Simulation summary

With DFT (PBEsol), we obtain for L12 Ni₃Sn (No. 221) (under biaxial strain of +0.5% in the (001) plane) an average electron speed at the Fermi level of 1.497 10⁵ m/s, a strain energy per atom of 0.461 meV per atom and a half-trace of the in-plane stress tensor (compression negative) of 1.287 GPa. With DFT (r2SCAN), we obtain for MgAg₂Cd (No. 123) (remark: doubtful) an average electron speed at the Fermi level of 12.86 10⁵ m/s. With DFT (PBEsol), we obtain for α-Ti (P63/mmc) (+2.25% shear strain between [0001] and [11-20]) an average electron speed at the Fermi level of 2.561 10⁵ m/s, a strain energy per atom of 1.152 meV per atom and a shear stress of 0.944 GPa. With DFT (PBEsol), we obtain for CdSbAs (No. 156) (remark: doubtful) an average electron speed at the Fermi level of 8.639 10⁵ m/s. With vdW-DF-cx, we obtain for TaSn (No. 194) (remark: doubtful) an average electron speed at the Fermi level of 2.932 10⁵ m/s. Calculations on RuPtNiAl (No. 216) with AM05 yield an average electron speed at the Fermi level of 1.604 10⁵ m/s. Calculations on B2 MnPd ((111) plane strained biaxially by -3%, remaining dimensions unchanged) with DFT (PBEsol) (remark: not the ground state; doubtful) yield an average electron speed at the Fermi level of 4.681 10⁵ m/s. With HISS, we obtain for hafnium mononitride (No. 194) (uniaxial strain ∥ [0001]: -0.75%) (remark: doubtful) an average electron speed at the Fermi level of 8.643 10⁵ m/s. With DFT (r2SCAN), we obtain for B2 CoGa (Pm-3m) (+3.6% uniaxial strain along [001]) an average electron speed at the Fermi level of 3.001 10⁵ m/s, a strain energy per atom of 4.850 meV per atom and an axial stress under uniaxial loading (tensile positive) of 2.781 GPa. When unstrained Fe3Pt (Cu3Au type, Pm-3m) is measured, the ordered moment is 2.7 μB (for Fe, 4.2 K, atomically ordered). Calculations on L12 Fe₃Pt (uniaxial strain ∥ [110]: +4.5%) with optB88-vdW yield an average electron speed at the Fermi level of 3.091 10⁵ m/s, an electron spin polarization in an energy window around EF of -58.52 % and a highest spin moment of any atom of 2.757 Bohr magnetons. In the lab, TiAu (Pmma) shows an ordered moment of 0.15 μB (for Ti, at 2 K, by neutron diffraction, on a polycrystal). With DFT-LDA, we obtain for B2 TiAu (Pm-3m) an average electron speed at the Fermi level of 2.654 10⁵ m/s and a highest spin moment of any atom of 0.000 Bohr magnetons. With OFR2, we obtain for Ni₂CuAl (No. 10) (remark: doubtful) an average electron speed at the Fermi level of 3.165 10⁵ m/s. Calculations on W₃In (No. 123) with HISS (remark: doubtful) yield an average electron speed at the Fermi level of 5.257 10⁵ m/s. With hybrid DFT (HSE06), we obtain for Nb₂MoRu (No. 123) (remark: doubtful) an average electron speed at the Fermi level of 5.791 10⁵ m/s. With DFT (PBEsol), we obtain for PdCuIn₂ (No. 187) (remark: doubtful) an average electron speed at the Fermi level of 6.559 10⁵ m/s. With r2SCAN+rVV10+SOC, we obtain for CaIn₂Sb (No. 123) (at 3 gigapascals) (remark: doubtful) an average electron speed at the Fermi level of 8.303 10⁵ m/s. With hybrid DFT (HSE06), we obtain for CaZrPI (No. 160) an average electron speed at the Fermi level of 1.818 10⁵ m/s. Calculations on AuPTe (No. 8) (uniaxial strain ∥ [010]: +2.4%) with MGGAC (remark: doubtful) yield an average electron speed at the Fermi level of 6.660 10⁵ m/s. With DFT (r2SCAN), we obtain for LaHg₂Tl (No. 225) an average electron speed at the Fermi level of 6.057 10⁵ m/s, a G_VRH of 11.01 GPa, a polycrystalline Young's modulus (Hill) of 30.99 GPa, a second-order elastic constant C11 of 61.10 GPa, a second-order elastic constant C12 of 52.39 GPa and a second-order elastic constant C44 of 20.11 GPa. Calculations on Ti₃Sn (No. 221) (strained +2.25% in shear between [110] and [001]) with DFT (PBEsol) (remark: doubtful) yield an average electron speed at the Fermi level of 1.910 10⁵ m/s. Calculations on Au2CdZn (P4/mmm) (started as Cmmm) with LDA (VWN) (remark: doubtful) yield an average electron speed at the Fermi level of 13.89 10⁵ m/s. With vdW-DF-cx, we obtain for BaLa₂Ir (No. 166) (under biaxial strain of -0.5% in the (0001) plane) (remark: doubtful) an average electron speed at the Fermi level of 3.010 10⁵ m/s. With DFT-LDA, we obtain for MgSc₂Fe (No. 123) (remark: doubtful) an average electron speed at the Fermi level of 3.039 10⁵ m/s. Calculations on Au₂CuSb (No. 123) (in the unit cell of Au₂CuBi) with MS0 yield an average electron speed at the Fermi level of 8.434 10⁵ m/s. Calculations on AuSn (Pm-3m) with DFT (PBEsol) (remark: doubtful) yield an average electron speed at the Fermi level of 12.84 10⁵ m/s. Calculations on scandium bismuthide (No. 221) with DFT-LDA (remark: doubtful) yield an average electron speed at the Fermi level of 3.021 10⁵ m/s. Calculations on RuPtRhAl (No. 216) with HSEsol yield an average electron speed at the Fermi level of 2.747 10⁵ m/s. Calculations on AuBi (No. 194) with r2SCAN-L (remark: doubtful) yield an average electron speed at the Fermi level of 9.156 10⁵ m/s. With DFT-LDA, we obtain for Se (C2/m) an average electron speed at the Fermi level of 6.423 10⁵ m/s. With WC, we obtain for VPt₃ (No. 221) (under biaxial strain of +3% in the (001) plane) (remark: doubtful) an average electron speed at the Fermi level of 2.424 10⁵ m/s. With DFT-LDA, we obtain for TiRh3 (Pm-3m) (+3.6% biaxial strain in the (110) plane) an average electron speed at the Fermi level of 3.637 10⁵ m/s. With HSE12s, we obtain for Si (I4/mmm) (remark: doubtful) an average electron speed at the Fermi level of 19.52 10⁵ m/s.